Computed values

r2SCAN predicts that beryllium arsenide (Be<sub>3</sub>As<sub>2</sub>) [P-1, #2] has a formation energy of -0.15 eV/atom.
r2SCAN+rVV10 gives CuBi [Pmma, #51] a formation energy of 0.08 eV/atom.
optB88-vdW gives GaSbSeS<sub>2</sub> [Cmc2<sub>1</sub>, #36] a formation energy of -0.45 eV/atom.
r2SCAN predicts that Ti<sub>5</sub>Fe<sub>16</sub>Al<sub>4</sub>Si<sub>3</sub> [Immm, #71] has a formation energy of -0.28 eV/atom.
r2SCAN+rVV10 predicts that SrBr<sub>2</sub>·6H<sub>2</sub>O [P321, #150] has a formation energy of -1.28 eV/atom. Experimentally, it has a formation enthalpy of -1.248 eV/atom (298.15 K).
r2SCANh predicts that SrCuO<sub>2</sub> [Cmcm, #63] has a formation energy of -1.96 eV/atom.
r2SCAN+U predicts that BeNiO<sub>3</sub> [P6<sub>3</sub>/mmc, #194] has a formation energy of -1.57 eV/atom.
r2SCAN predicts that Bi<sub>3</sub>O<sub>3</sub>S [P-31m, #162] has a formation energy of -0.88 eV/atom.
r2SCAN predicts that ZnGaAs3 [Pnn2] has a formation energy of -0.25 eV/atom.
r2SCAN gives InPb [I4<sub>1</sub>md, #109] a formation energy of 0.03 eV/atom. In the lab, InPb (alloy, Fm-3m) shows a formation enthalpy of 2.594 kJ/mol (315 K, liquid tin solution calorimetry).
rev-vdW-DF2 gives lithium nitrate [R-3c, rhombohedral] a formation energy of -1.09 eV/atom. Experimentally, it has a formation enthalpy of -482.9 kJ/mol (298.15 K, National Bureau of Standards evaluation of thermochemical measurements).
r2SCAN+rVV10 gives ordered W<sub>0.5</sub>Mo<sub>0.5</sub>S<sub>2</sub> [Pmma, #51] a formation energy of -0.96 eV/atom.
r2SCAN predicts that PaSn<sub>4</sub> [P4/mmm, #123] has a formation energy of -0.18 eV/atom.
r2SCAN+rVV10 predicts that La<sub>5</sub>AsS<sub>4</sub> [I4/mmm, #139] has a formation energy of -2.35 eV/atom.
r2SCAN gives KCuHgSiTe<sub>4</sub> [P3<sub>1</sub>, #144] a formation energy of -0.38 eV/atom.
r2SCAN predicts that LiCaCuGeS<sub>4</sub> [Pc, #7] has a formation energy of -1.11 eV/atom.
r2SCAN predicts that SrCa<sub>3</sub>Al<sub>3</sub>Si<sub>5</sub> [P-6m2, #187] has a formation energy of -0.42 eV/atom.
r2SCAN+rVV10 gives Ba<sub>4</sub>HfAs<sub>4</sub> [P-43n, #218] a formation energy of -1.37 eV/atom.
r2SCAN+U predicts that LiLuMo<sub>3</sub>O<sub>8</sub> [P6<sub>3</sub>mc, #186] has a formation energy of -2.35 eV/atom.
r2SCAN predicts that In<sub>2</sub>Bi<sub>3</sub> [I-43d, #220] has a formation energy of 0.17 eV/atom.
r2SCAN gives Y<sub>2</sub>Zr<sub>3</sub>O<sub>9</sub> [P-1, #2] a formation energy of -3.82 eV/atom.
r2SCAN predicts that Ti<sub>3</sub>CN [C2/m, #12] has a formation energy of -1.32 eV/atom.
r2SCAN gives Pd<sub>2</sub>B [Pnnm, #58] a formation energy of -0.28 eV/atom.
r2SCAN predicts that VFeNi2B3 [Pnma] has a formation energy of -0.35 eV/atom.